{"formula": "Sb2Te3 (diantimony tritelluride)", "sg": "R-3m", "measured": "Sb2Te3 (rhombohedral tetradymite-type, R-3m): band gap 0.26 eV (4.2 K, tunnelling spectroscopy)", "xc": "HSE06+D3(BJ)", "calculated band gap [eV]": 0.00}
{"formula": "TiCo6Ge6", "sg": "P6/mmm", "case": "-1.5% uniaxial strain along [0001]", "xc": "r²SCAN", "mean transverse strain [%]": 0.479}
{"formula": "Al6 As1 N2 P3", "sg": "P3m1", "xc": "HSE06", "calculated band gap [eV]": 0.19}
{"formula": "Hg1 Mg1 Se2", "sg": "Cmc2_1", "xc": "GGA-PBEsol", "volume [Å³/atom]": 26.7}
{"formula": "Mn1 Ni1 P1", "sg": "P4/nmm", "xc": "PBEsol+DMFT", "largest lasting moment of a d shell in the paramagnet [μB]": 2.191, "largest instantaneous moment of a d shell [μB]": 2.721}
{"formula": "Ga4SnSb2Te", "sg": "Fmm2", "case": "+2.4% biaxial strain in the (001) plane", "xc": "LDA", "calculated band gap [eV]": 0.00}
{"formula": "Co2 W1", "sg": "Fd-3m", "case": "moments aligned ferromagnetically", "xc": "WC", "density of states within about 0.2 eV of the Fermi level [states/eV per atom]": 1.638, "largest spin moment on one atom [μB]": 0.004}
{"formula": "Au3 Mn2 Pt3", "sg": "Pmmm", "xc": "MACE-MPA-0 (machine-learned potential)", "remark": "without LO-TO splitting", "highest zone-center phonon [cm-1]": 184}
{"formula": "C6 Fe1 Mn1 N6 Rb2", "sg": "Fm-3m", "case": "at the lattice parameters of Cs2MnFeC6N6", "xc": "r²SCAN", "remark": "doubtful: a control may not isolate what it is meant to, or may not be quite as described", "elastic constant C11 [GPa]": 217.2, "elastic constant C12 [GPa]": 40.63, "elastic constant C44 [GPa]": -13.49, "largest spin moment on one atom [μB]": 4.142}
{"formula": "MnAu2", "sg": "I4/mmm", "measured": "ordered moment 3 μB (CaC2 type, for Mn)", "xc": "PBEsol+SOC", "density of states within about 0.2 eV of the Fermi level [states/eV per atom]": 0.314, "largest spin moment on one atom [μB]": 3.748, "largest orbital moment on one atom, in size [μB]": 0.014}
{"formula": "Mo1 S6 Se2 W3", "sg": "P3m1", "xc": "optB88-vdW", "remark": "doubtful: it includes the strain energy of another functional's geometry", "formation energy [eV/atom]": -0.89}
{"formula": "F6 Sn1 Ti1", "sg": "Fm-3m", "xc": "GGA-PBEsol", "calculated smallest direct gap [eV]": 2.500}
{"formula": "Al2 Ca6 O1", "sg": "Fm-3m", "xc": "r2SCAN+D3(BJ)-ATM", "density of states within about 0.2 eV of the Fermi level [states/eV per atom]": 1.010}
{"formula": "Be1 Cd3 Se1 Te3", "sg": "Amm2", "xc": "r²SCAN", "hole mass (harmonic mean over directions) [m_e]": 0.258}
{"formula": "Co2 Ir1 Lu3", "sg": "P-3m1", "case": "at the lattice parameters of Sc3IrCo2", "xc": "GGA-PBEsol", "mean distance to the nearest neighbour [Å]": 2.662, "mean distance from the Lu site to its first shell of neighbours [Å]": 2.839}
{"formula": "Hf1 Ni1 O6 Sr2", "sg": "P4/mmm", "case": "biaxial ε_∥ = -1.5%, (110) plane", "xc": "PET-OMat-S (machine-learned potential)", "volume [Å³/atom]": 12.8}